Calculations on Ge2Ga2S5 (P-3m1, no. 164) (-2.4% isotropic strain within the (0001) plane) with HSE06 yield a DOS within ~0.2 eV of E_F of 0.089 states/eV per atom. With PBEsol, we obtain for Ru2CoPt4Cu intermetallic (P4/mmm, no. 123) (-1% isotropic strain within the (001) plane) a net spin moment of 0.5 Bohr magnetons per atom. Calculations on Li2MgSiS4 (Aem2, no. 39) with vdW-DF3-opt1 (remark: doubtful: it includes the strain energy of another functional's geometry) yield an E_form of -1.1 eV atom⁻¹. Calculations on Ni2Cu2Al3 intermetallic (I4mm, no. 107) (-1.2% isotropic strain within the (001) plane) with HSE06 yield an atomic volume of 12 Å3/atom. With PET-OMat-S (machine-learned potential), we obtain for ZrCu2Ni2In intermetallic (P-4m2, no. 115) an atomic volume of 14 Å3/atom. Calculations on O3-NaCoO2 (R-3m) (+1% uniaxial strain along [1-100]) with GW (G0W0 from PBEsol) yield a calculated band gap of 1.6 eV. Calculations on V5Pd intermetallic (C2/m, no. 12) (-2.25% isotropic strain within the (001) plane) with HSE06 yield an atomic volume of 13 Å3/atom. With AM05, we obtain for Fe4RhPd2Ni (P4/mmm) an atomic volume of 12 Å3/atom. With PET-MAD-S 1.6+D3(BJ) (machine-learned potential), we obtain for Hg2STe (I-42d) an atomic volume of 30 Å3/atom. With r2SCAN-L, we obtain for SrScAg2Ga2 intermetallic (P-3m1, no. 164) (uniaxial [0001] strain of +2.25%, laterally clamped) a DOS within ~0.2 eV of E_F of 0.530 states/eV per atom, a strain-induced change in total energy of 2.269 meV atom⁻¹ and a uniaxial stress σ (positive in tension) of 1.682 GPa. With PBEsol, we obtain for Ti2Mo5Co intermetallic (Pmmm, no. 47) a bulk modulus B_0 of 231 GPa. Calculations on Li2O (Pnma) with PBEsol yield an E_form of -1.8 eV atom⁻¹. As measured, Li2O (fluorite type, Fm-3m) has a formation enthalpy of -142.4 kcal/mol (298 K). With PBEsol+DMFT, we obtain for Co4Ag3Al intermetallic (Cm, no. 8) a largest long-lived d-shell local moment in the paramagnetic state of 1.181 μ_B, a largest instantaneous d-shell moment m_inst of 1.712 μ_B and a QP mass enhancement of 2.772. With PBEsol, we obtain for WCu8 intermetallic (I4/mmm, no. 139) (cell parameters taken from WNi8) a C33 of 321.1 GPa, a C44 of 139.2 GPa, a Poisson's ratio (Hill) of 0.382, a longitudinal sound speed in the polycrystalline material of 5.664 km/s, a S-wave velocity of the polycrystalline material of 2.473 km/s and a Debye temperature derived from elastic moduli of 375.5 K. With GLLB-SC, we obtain for hafnium aluminum fluoride (HfAl2F8) (C2/m, no. 12) (+2% isotropic strain within the (010) plane) a calculated smallest valence-to-conduction band gap at the same k-point of 4.967 eV. Calculations on Ge4Se3Te (Pm, no. 6) with ωB97X yield a calculated smallest valence-to-conduction band gap at the same k-point of 4.571 eV. Calculations on Sc3GaAl4N8 (Cm) with HSE06 yield a shortest Ga nearest-neighbour distance of 1.912 Å and a d_max from Ga to its first coordination shell of 2.028 Å. Calculations on ZrMgLi2SeS3 (Pm, no. 6) with LDA yield an electron effective mass of 0.36 m0. Calculations on α-UO3 (P-3m1, no. 164) with r2SCAN yield a ΔE (vs. P212121 phase) of 48.38 meV atom⁻¹. With rev-vdW-DF2, we obtain for AsO2 (Pmna, no. 53) an atomic volume of 14 Å3/atom. When AsO2 (Pnma) is measured, the volume is 13.63 Å³/atom (diffraction). With HSEsol, we obtain for La3Mg4Sc intermetallic (P4/mmm, no. 123) a DOS within ~0.2 eV of E_F of 0.893 states/eV per atom. With HSE06, we obtain for ruthenium iridium cobalt silicide (Ru4IrCoSi2) (P-4m2, no. 115) (cell parameters taken from Fe4IrCoSi2) a DOS within ~0.2 eV of E_F of 0.373 states/eV per atom, a spin polarization near E_F of 7.03 % and a maximum site-projected spin moment of 1.961 μ_B. With GW (G0W0 from r2SCAN), we obtain for AgNCO (R3m) a calculated smallest valence-to-conduction band gap at the same k-point of 3.945 eV. With r2SCAN, we obtain for Cu2MgSiSSe3 (Cm, no. 8) (+1.6% isotropic strain within the (001) plane) an atomic volume of 21 Å3/atom. With GFN1-xTB (tight binding), we obtain for Sn8Si7C (R3m, no. 160) (P = 2 GPa) an atomic volume of 24 Å3/atom. Calculations on copper bismuth telluride (Cu3BiTe4) (P-43m, no. 215) with r2SCAN yield a DOS within ~0.2 eV of E_F of 0.564 states/eV per atom. With r2SCAN, we obtain for Al4Cu4Se7S (Imm2, no. 44) an E_form of -0.8 eV atom⁻¹. With PET-OMAD-S (machine-learned potential), we obtain for Cu6Sn intermetallic (R-3m, no. 166) a C11 of 215.3 GPa, a C12 of 99.47 GPa, a C13 of 84.83 GPa, a C33 of 185.9 GPa and a C44 of 25.91 GPa. Calculations on FePt2Ni intermetallic (P4/mmm, no. 123) (-1.5% isotropic strain within the (001) plane) with HSE06 yield a calculated band gap of 0.0 eV. With rVV10, we obtain for C6H12N2PdS4 (P-1, no. 2) (P = 4.5 GPa) (remark: doubtful) an electron effective mass of 4.75 m0. With HSE06, we obtain for CaHfN2 (I41/amd) an E_form of -1.5 eV atom⁻¹. With PBEsol, we obtain for Mn3Ni5 (Cmmm) an a of 6.674 Å, a b of 7.320 Å, a length of lattice vector c of 3.698 Å, a volumetric mass density of 8.424 g/cc, a mean nearest-neighbour (NN) spacing of 2.445 Å and a shortest Ni nearest-neighbour distance of 2.418 Å.